r2SCAN run on ZrRhAs (space group #216) finished: lattice constant a = 6.072 Å, density = 7.982 g/cm³, mean distance to the nearest neighbour = 2.629 Å, mean distance from As to its 4 nearest neighbours = 2.629 Å
r2SCAN run on In4Co4BiSb3 (space group #215) finished: lattice constant a = 6.192 Å, density = 8.879 g/cm³, mean distance to the nearest neighbour = 2.658 Å, shortest distance from Bi to its first shell of neighbours = 2.751 Å, longest distance from Bi to its first shell of neighbours = 3.096 Å
r2SCAN+D3(BJ) run on InGaS3 (space group Cmc21), -0.75% biaxial strain in the (010) plane finished: lattice constant a = 3.734 Å, lattice constant b = 19.35 Å, lattice constant c = 6.109 Å, density = 4.225 g/cm³, mean distance to the nearest neighbour = 2.321 Å, shortest distance from Ga to its first shell of neighbours = 2.223 Å; vs experimental value: InGaS3 (Cmc21): a = 3.811, b = 19.06, c = 6.194 Å (on the paper's own axes)
PBEsol run on beta-tin telluride finished: lattice constant a = 6.290 Å, density = 6.573 g/cm³, mean distance to the nearest neighbour = 3.145 Å, shortest distance from Sn to another atom = 3.145 Å; vs experimental value: a = 6.298 Å (cubic), density 6.4 g/cm³ (rock salt, 300 K)